{"formula": "Rh3PbBiS2", "sg": "R-3m", "xc": "PBEsol, from the Fermi surface", "mean free-carrier plasma frequency ωpl [eV]": 2.61}
{"formula": "ZnAsP", "sg": "Pna21", "xc": "r²SCANh", "mean atomic volume [Å³ per atom]": 21.5}
{"formula": "A15 Cr3Pt", "sg": "Pm-3n", "case": "no spin", "xc": "DFT (r2SCAN)", "mean atomic volume [Å³ per atom]": 12.5, "experimental value": "Cr3Pt (Pm-3n): volume 13.03 Å³/atom (diffraction)"}
{"formula": "Cs2HgO2", "sg": "I4/mmm", "xc": "hybrid DFT (HSE06)", "calculated bandgap [eV]": 3.51}
{"formula": "galena (PbS)", "sg": "Fm-3m", "xc": "r²SCAN+rVV10", "ε(0)": 193.4, "experimental value": "static permittivity 170 (rock salt, low-frequency)"}
{"formula": "Bi(NH3)2I3", "sg": "C2/m", "xc": "HSE06+D3", "E_f [eV per atom]": -0.43}
{"formula": "TlBrO3", "sg": "R3m", "xc": "DFT (r2SCAN)", "remark": "without LO-TO splitting", "highest Γ-point phonon frequency [cm^-1]": 794}
{"formula": "Ca3SeF4", "sg": "P4/mmm", "case": "temperature: 300", "xc": "Boltzmann equation in PET-MAD, on a structure that the potential relaxed and DFT didn't", "mean LTC at 300 K (phonon Boltzmann equation, machine-learned force field) [W m⁻¹ K⁻¹]": 5.55, "BTE-calculated κ_latt in the direction of easiest heat flow at 300 K (ML interatomic potential) [W m⁻¹ K⁻¹]": 6.59, "κL along the lowest-κ direction at 300 K (MLIP, BTE) [W m⁻¹ K⁻¹]": 3.48, "ratio of maximum to minimum directional lattice thermal conductivity at 300 K from the Boltzmann transport equation with a machine learning interatomic potential": 1.90, "Tr(κL)/3 of the isotope-pure crystal at 300 K from the phonon Boltzmann equation with an ML interatomic potential [W m⁻¹ K⁻¹]": 5.63, "average phonon broadening relative to mode frequency at 300 K from the BTE with a machine-learning force field [%]": 2.1}